DFT results

crystal & symmetry & case & measured & theory & V/N [A^3/atom] \\
\hline
tetragonal cadmium tin oxide (CdSnO$_{2}$) & P4/nmm & - & - & LDA & 15.5 \\
cubic cesium potassium indium iodide (Cs$_{2}$KInI$_{6}$) & Fm-3m & - & - & PBE & 48.2 \\
hexagonal HgS (mercury sulfide) & P6$_{3}$mc & - & HgS (F-43m): volume 25.05 Å³/atom (diffraction) & PBEsol & 25.5 \\
orthorhombic ruthenium cobalt silicide (RuCo$_{4}$Si$_{10}$) & Immm & (001) plane strained biaxially by -0.75% & - & PBE & 13.2 \\
α-silicon nitride & - & (11-20) plane strained biaxially by -0.5% & unstrained Si3N4 (P31c): volume 10.49 Å³/atom (diffraction) & GFN1-xTB (tight binding) & 11.4 \\
monoclinic vanadium tantalum niobium carbide (VTaNbC$_{3}$) & C2/m & C2/m chemical order, 67% hetero-pairs & - & PET-OMat-S (machine-learned potential) & 10.6 \\
tetragonal GeGaSbS$_{4}$ & I-4m2 & - & - & RPBE & 23.1 \\
rhombohedral CuInC$_{2}$O$_{6}$ & R-3 & - & - & PET-OMat-S (machine-learned potential) & 11.0 \\
CuPt-ordered InGaP$_{2}$ & R3m & (10-10) plane strained biaxially by -1.2% & - & PBE & 23.2 \\
2H-lead iodide & P-3m1 & (0001) plane strained biaxially by -0.75% & unstrained PbI2 (P-3m1): volume 41.79 Å³/atom (diffraction) & PBE+D3(BJ) & 41.5 \\
rhombohedral lithium silver chloride (LiAgCl$_{2}$) & R-3m & - & - & PET-MAD-S 1.6 (machine-learned potential) & 19.3 \\
trigonal AlBN$_{2}$ & P3m1 & - & - & rev-vdW-DF2 & 8.1 \\
GeSi3O8 & C2 & - & - & SevenNet-0+D3(BJ) (machine-learned potential) & 14.0 \\
HfRuN2 & P-6m2 & - & - & PET-OMat-S (machine-learned potential) & 11.0 \\
cubic Cu$_{4}$Zn$_{4}$AsP$_{3}$ & P-43m & (001) plane strained biaxially by +1.5% & - & r2SCAN+rVV10 & 15.3 \\
trigonal TiMo$_{3}$CN$_{3}$ & P3m1 & - & - & PBEsol & 9.8 \\
B1 tin carbide & - & - & - & PBEsol & 13.4 \\
In3Ga2P5 & I-4m2 & -1.2% uniaxial strain along [100] & - & GFN1-xTB (tight binding) & 24.4 \\
monoclinic TiVSiGe & Pm & (010) plane strained biaxially by -1.6% & - & PBEsol & 13.9 \\
monoclinic Ru-Co-Cu-Al compound RuCoCu$_{4}$Al$_{6}$ & P2/m & - & - & PBEsol & 13.5 \\
CuGaBr4 & P2/m & - & - & PET-OMAD-S+D3(BJ) (machine-learned potential) & 22.6 \\
LaGaCuS4 & I4mm & at 15 GPa & - & PBEsol & 16.4 \\
MgCuO₂ & P-6m2 & biaxially strained by +1% in the (0001) plane & - & r2SCAN & 11.0 \\
fluorite-type nickel disilicide & - & (111) plane strained biaxially by -1.5% & unstrained NiSi2 (Fm-3m): volume 13.17 Å³/atom (diffraction) & PBEsol & 12.8 \\
cubic barium tantalum oxide (BaTaO$_{3}$) & Pm-3m & - & - & r2SCAN+rVV10 & 13.6 \\
orthorhombic Al$_{4}$P$_{3}$As & Amm2 & - & - & PBE & 21.5 \\
tetragonal Cd$_{5}$SeTe$_{4}$ & I4/mmm & under an applied pressure of 3 GPa & - & LDA & 24.7 \\
39R-silicon carbide & - & (0001) plane strained biaxially by +1.5% & unstrained SiC (P3m1): volume 10.34 Å³/atom (diffraction) & PET-OMAD-S (machine-learned potential) & 10.6 \\
trigonal Cu$_{2}$SSe & P3m1 & - & - & MACE-MPA-0 (machine-learned potential) & 18.8 \\
tetragonal barium tin titanium oxide (Ba$_{2}$SnTiO$_{6}$) & P4/mmm & under an applied pressure of 16 GPa & - & rigid-ion Morse (force field) & 12.4 \\
NbVMoO8 & Cm & +1% uniaxial strain along [001] & - & PBEsol & 13.4 \\
orthorhombic SiGe & Ama2 & - & - & rSCAN & 21.4 \\